First-principles data

crystal, space group, system, method, remark, result, measured
zinc-blende indium phosphide, "F-43m, No. 216", uniaxial [111] strain of +2%, GFN1-xTB (tight binding), -, lowest optical-branch frequency at the BZ center (negative for an imaginary mode) 324.3 cm⁻¹, -
AlB2-type niobium diboride, "P6/mmm, No. 191", uniaxial [0001] strain of +0.5%, MACE-MPA-0 (machine-learned potential), without LO-TO splitting, ω_max(Γ) 763 cm⁻¹, -
face-centered cubic iridium, -, -, PET-MAD-S 1.6 (machine-learned potential), -, mean atomic volume 14.3 Å³ per atom, volume 14.15 Å³/atom (diffraction)
TiSiC₂, "R3m, No. 160", +1.5% equibiaxial strain in (0001), MACE-MPA-0 (machine-learned potential), -, mean atomic volume 12.0 Å³ per atom, -
ordered Mg₂Sn₀.₂₅Ge₀.₇₅, "Pm-3m, No. 221", -, DFT-HSE06, -, theoretical bandgap 0.24 eV, -
CrB-type BaPb, -, -, DFT-PBE, -, theoretical bandgap 0.00 eV, -
half-Heusler HfPtGe, -, +1% equibiaxial strain in (110), HSE06@PBE, -, theoretical bandgap 1.23 eV, -
delafossite copper aluminum oxide, "R-3m, No. 166", -, PET-OMAD-S (machine-learned potential), -, mean atomic volume 9.9 Å³ per atom, volume 10.04 Å³/atom (diffraction)
Na2Te, Fm-3m, -, DFT-PBEsol, -, theoretical smallest valence-to-conduction band gap at the same k-point 2.025 eV, -
BN (boron nitride), "P-6m2, No. 187", starting from the P-6m2 structure, rVV10, -, energy difference ΔE with respect to the zincblende phase -88.66 meV atom⁻¹, -
RuTl2, Fddd, -, DFT-PBEsol, -, density ρ 13.92 g/cc; mean distance to the closest neighbouring atom 2.757 Å; cell parameter a 5.758 Å; b-axis lattice constant 9.160 Å; unit-cell parameter c 9.224 Å; average distance from the Tl site to its 10 nearest neighbors 3.075 Å, -
zinc-blende GaP, F-43m, -2.25% biaxial strain in the (001) plane, DFT-PBEsol, -, electron band mass 0.31 m0, "GaP (F-43m): electron mass 0.25 m_e (n-type, cyclotron mass, B along [100], pulsed-field cyclotron resonance)"
Cs₂GeF₆ (cesium hexafluorogermanate), "Fm-3m, No. 225", at the lattice parameters of Cs₂SiF₆, DFT (LDA), -, theoretical bandgap 6.42 eV, -
RuRh, "P-3m1, No. 164", -, MACE-MPA-0 (machine-learned potential), -, mean atomic volume 14.0 Å³ per atom, -
α-LiMgP, -, -, DFT-PBEsol, -, theoretical bandgap 1.40 eV, "band gap 2.3 eV (cubic MgAgAs type (C1b, half-Heusler), powder, 300 K, UV-Vis diffuse reflectance)"
half-Heusler YNiSb, -, 2 GPa, rSCAN, -, mean atomic volume 20.6 Å³ per atom, YNiSb (F-43m) at ambient pressure: volume 20.96 Å³/atom (diffraction)